Simulation summary

compound	space group	functional	remark	K<sub>0</sub> [GPa]	experiment
Mo3WO12	Im-3m	DFT-r2SCAN	-	237	-
Mo<sub>3</sub>N<sub>4</sub>V	P6<sub>3</sub>/mmc	MACE-MPA-0 (machine-learned potential)	-	378	-
COV<sub>2</sub>	R-3m	DFT (LDA)	-	292	-
Sn4S6TeSe	R3m	DFT (LDA)	-	44	-
Al<sub>2</sub>InN<sub>5</sub>Sc<sub>2</sub>	R-3m	MACE-MPA-0+D3(BJ) (machine-learned potential)	-	223	-
GeSiTh<sub>2</sub>	Pmc2<sub>1</sub>	PET-MAD-S 1.6 (machine-learned potential)	-	93	-
InGa2Al2P5	Cm	GFN1-xTB (tight binding)	-	71	-
B1 NY	-	DFT-r2SCAN	-	170	-
CoAg3	Pm-3m	MACE-MPA-0 (machine-learned potential)	not the ground state	100	-
Cd4TeS3	P-43m	DFT-PBE	-	48	-
YScGeSiO7	P1	SevenNet-0 (machine-learned potential)	-	129	-
Cd4HgTe5	R3m	MACE-MPA-0 (machine-learned potential)	-	34	-
Ba<sub>6</sub>BiNa<sub>2</sub>O<sub>12</sub>Sb	R-3	DFT (LDA)	-	94	-
PdNiAg2	Pmmm	DFT-PBE	-	126	-
Cd<sub>2</sub>HgS<sub>6</sub>Zn<sub>3</sub>	P1	Stillinger-Weber (force field)	-	70	-
Hf<sub>4</sub>Nb<sub>3</sub>Re<sub>4</sub>Ta	P2/m	SevenNet-0 (machine-learned potential)	-	192	-
As<sub>2</sub>Ga<sub>2</sub>In<sub>3</sub>P<sub>3</sub>	Imm2	DFT (LDA)	-	72	-
bcc Sb	-	PET-OMat-S (machine-learned potential)	-	62	Sb (R-3m): bulk modulus 41.1 GPa (298 K)
AlO<sub>3</sub>Sc	R3c	DFT-PBEsol	-	189	AlO3Sc (GdFeO3-type perovskite, Pnma): bulk modulus 218 GPa (isothermal, from high-pressure compression)
LiNa<sub>5</sub>	P-3m1	PET-MAD-S 1.6 (machine-learned potential)	-	9	-
AlCuNi<sub>2</sub>	Pmm2	DFT-PBEsol	-	176	-
Ag2P2Te5S	C2	PET-OMat-S (machine-learned potential)	doubtful: it relaxed to a cell whose proportions differ from the given one's by over 8%	22	-
AlIn<sub>3</sub>N<sub>4</sub>	Pm	GFN1-xTB (tight binding)	-	80	-
LuN<sub>2</sub>Y	P4/mmm	PET-MAD-S 1.6 (machine-learned potential)	-	155	-
HfS<sub>4</sub>Sn	Imma	MACE-MPA-0 (machine-learned potential)	-	42	-
CaF2-type CoSi<sub>2</sub>	-	DFT-PBE	-	180	CoSi2 (Fm-3m): bulk modulus 158 GPa (298 K, 660 A film on Si(100), from fitted C11 and C12, Brillouin scattering)
CdHgZn2S4	Cm	Stillinger-Weber (force field)	-	83	-
Ge<sub>2</sub>Pd<sub>6</sub>Si	P-62m	MACE-MPA-0 (machine-learned potential)	-	160	-
bcc Fe	Im-3m	DFT-PBEsol	-	225	bulk modulus 168 GPa (293 K)
HfNbTa4Si12	I222	SevenNet-l3i5 (machine-learned potential)	-	181	-
Y2TaSbO8	P2	MACE-MPA-0+D3(BJ) (machine-learned potential)	-	129	-
cubic perovskite CaSnO3	Pm-3m	MACE-MPA-0 (machine-learned potential)	-	150	CaSnO3 (Pnma): bulk modulus 162.6 GPa (single crystal, single-crystal X-ray diffraction under pressure)